First-principles data

Formula, Space group, Case, observed, Functional, Remark, Result
cubic perovskite potassium manganese fluoride, #221, opposite spins on successive (001) layers, -, DFT-PBE, doubtful: it includes the strain energy of another functional's geometry, ΔE vs. FM start -17.41 meV per Mn atom
Zr2LaKO6, #25, -, -, SCAN, doubtful, directionally averaged hole effective mass (harmonic mean) 2.083 m₀
Ga4CuRu, #47, -, -, MACE-MPA-0 (machine-learned potential), -, frequency of the lowest Γ-point optical mode (negative values denote imaginary frequencies) 69.67 cm⁻¹
GaCuAsCl, #160, -, -, PBE+D3(BJ), doubtful, average DOS within approximately ±0.2 eV of the Fermi level 0.444 states/eV per atom
wurtzite gallium nitride, -, [0001] axis strained uniaxially by +1%, "unstrained GaN (P63mc): refractive index = 2.33; unstrained GaN (hexagonal, P63mc): electronic permittivity = 5.35 (298 K)", DFT-PBEsol, -, frequency of the lowest Γ-point optical mode (negative values denote imaginary frequencies) 137.4 cm⁻¹; mean electronic dielectric constant ε_∞ 5.885; polarization-averaged long-wavelength refractive index 2.426
LiSbS3, #161, -, -, DFT (r2SCAN), -, formation energy per atom -0.47 eV per atom
osbornite (titanium nitride), -, lattice fixed to that of GaN, "unstrained TiN (Fm-3m): Young's modulus = 440 GPa; unstrained TiN (cubic, Fm-3m): shear modulus = 192 GPa, C11 = 625 GPa, C12 = 171 GPa, C44 = 163 GPa, Poisson's ratio = 0.19", PET-OMAD-S (machine-learned potential), -, isotropic shear modulus μ (Hill approximation) 163.2 GPa; modulus of elasticity (Hill average) 407.1 GPa; C11 560.0 GPa; C12 122.9 GPa; C44 134.0 GPa; Poisson's ratio (Voigt–Reuss–Hill average) 0.247
Bi3Tl2Pt4I3, -, two-dimensional structure, -, RPBE, -, calculated band-gap energy 1.22 eV
TiBaSe2H2, #25, -, -, PET-OMat-S (machine-learned potential), -, bulk modulus B_0 65 GPa
Ga2PdLi, #225, -, -, vdW-DF2, -, formation energy per atom -0.40 eV per atom
NbTaP2, #187, +1.5% isotropic strain within the (0001) plane, -, DFT-PBEsol, -, calculated band-gap energy 0.00 eV
delafossite RhCuO2, #166, [1-100] axis strained uniaxially by -1.6%, unstrained RhCuO2 (R-3m): volume = 11.71 Å³/atom (diffraction), DFT-PBEsol, -, atomic volume 11.6 Å^3/atom
Ag7NaO4, #166, lattice fixed to that of CuAg7O4, -, mBJ, -, electron effective mass 0.71 m₀
SnGeO2S2, #65, -, -, DFT-PBE, -, density 4.991 g/cm³; ⟨d_NN⟩ 2.150 Å; a 6.666 Å; lattice constant b 8.427 Å; lattice constant c 3.405 Å; mean distance d_avg of the 4 nearest atoms from the Sn site 2.143 Å
BiRuSc2O6, #146, -, -, DFT-PBE, -, average DOS within approximately ±0.2 eV of the Fermi level 0.489 states/eV per atom; near-E_F spin polarization -98.72 %; maximum atom-resolved spin moment 0.600 μ_B
CdHgBe2S4, P3m1, -, -, MACE-MPA-0 (machine-learned potential), -, bulk modulus B_0 62 GPa
MnP-type nickel monosilicide, -, applied [010]–[100] shear of +4.5%, -, DFT-PBEsol, -, average DOS within approximately ±0.2 eV of the Fermi level 0.265 states/eV per atom; elastic strain energy 10.54 meV per atom; shear component of the stress tensor 6.317 GPa
Fe2Co3Ni3, Pmmm, -2.4% uniaxial strain along [100], -, DFT-PBE, -, average DOS within approximately ±0.2 eV of the Fermi level 0.839 states/eV per atom; near-E_F spin polarization -62.79 %; maximum atom-resolved spin moment 2.705 μ_B; elastic strain energy 2.552 meV per atom; uniaxial stress (tension positive) -2.906 GPa
nickel oxide, #225, +1.6% isotropic strain within the (110) plane, -, rigid-ion Morse (force field), not the ground state, elastic strain energy 5.490 meV per atom; mean in-plane stress σ_∥ (positive = tensile) 5.845 GPa
In3Sc4YN8, #6, -1% isotropic strain within the (001) plane, -, DFT-PBEsol, -, directionally averaged hole effective mass (harmonic mean) 0.569 m₀; elastic strain energy 3.423 meV per atom; mean in-plane stress σ_∥ (positive = tensile) -4.362 GPa
Ga2CS, #160, [0001] axis strained uniaxially by +2%, -, DFT-PBE, doubtful, ε(0) 12.7
FeSi-type osmium monosilicide, #198, -, volume = 13.22 Å³/atom (diffraction), PET-OMat-S (machine-learned potential), -, atomic volume 13.8 Å^3/atom
Ru2ThSi2, #139, -, -, AM05, -, formation energy per atom -0.97 eV per atom
strontium subnitride, #166, -, -, WC, -, average DOS within approximately ±0.2 eV of the Fermi level 0.291 states/eV per atom; average v_F 5.116 10⁵ m/s
Ta2WMo3, Amm2, -, -, PBE+SOC, -, average DOS within approximately ±0.2 eV of the Fermi level 0.511 states/eV per atom
wurtzite CdS, P63mc, +1.2% biaxial strain in the (11-20) plane, -, DFT-PBEsol, -, frequency of the lowest Γ-point optical mode (negative values denote imaginary frequencies) 43.08 cm⁻¹
germanium selenide, -, two-dimensional structure, -, optB88-vdW, doubtful, ionization energy 6.27 eV
AlCd2, #139, -, -, DFT-PBE, doubtful, average DOS within approximately ±0.2 eV of the Fermi level 0.359 states/eV per atom
Cd2Zn2O3S, #123, -, -, MACE-MPA-0 (machine-learned potential), -, atomic volume 13.9 Å^3/atom
MoWN2, #156, -1% isotropic strain within the (10-10) plane, -, PET-OMAD-S (machine-learned potential), -, atomic volume 9.8 Å^3/atom
MoW2S9, #65, under 1.5 GPa, -, DFT-PBE, -, atomic volume 27.5 Å^3/atom
HfZrNbN3, I4mm, -, -, DFT (r2SCAN), -, average DOS within approximately ±0.2 eV of the Fermi level 0.313 states/eV per atom